DFT results

[vdW-DF-C09] MgPbCSe (R3m), (11-20) slab, 3.9 Å slab: ionization potential = 5.05 eV
[PBEsol+D3(BJ)] tetragonal SnO, 2D sheet, 3-layer: ionization potential = 4.21 eV; vs experiment: SnO (P4/nmm): ionisation energy 4.65 eV (film, p-type, measured in air, photoelectron spectroscopy in air)
[rev-vdW-DF2] Ge2SSe (P21/m), 2D sheet, 2-layer: ionization potential = 4.89 eV; vs experiment: Ge2SSe (alloy, Pnma): ionisation energy 5.6 eV (XPS)
[DFT (PBE)] BiSbTe3 (P2/m), 2D sheet, 1L nanosheet: ionization potential = 5.11 eV
[DFT (PBE)] LiNbO3-type ZnSnO3 (R3c), (11-20) surface, 10.7 Å film: ionization potential = 6.99 eV
[DFT-LDA] Ge2NBr (Pmn21), 2D sheet, 1L nanosheet: ionization potential = 5.75 eV
[DFT (PBE)] rock-salt ScN, (001) slab, 11.3 Å slab: ionization potential = 3.55 eV
[vdW-DF2] 1T-HfS2 (P-3m1), 2D sheet, 1L nanosheet: ionization potential = 6.79 eV
[DFT (PBE)] YLuAsBi (R3m), (11-20) slab, 6.3 Å slab: ionization potential = 3.91 eV
[DFT (PBEsol)] CsICl2 (R-3m), (11-20) surface, 9.0 Å film: ionization potential = 5.63 eV
[r2SCAN meta-GGA] HfWO4 (Pmn21), (100) slab, 6.1 Å slab: ionization potential = 3.66 eV
[RPBE] monoclinic HfO2 (P21/c), (010) surface, 10.3 Å film: ionization potential = 3.43 eV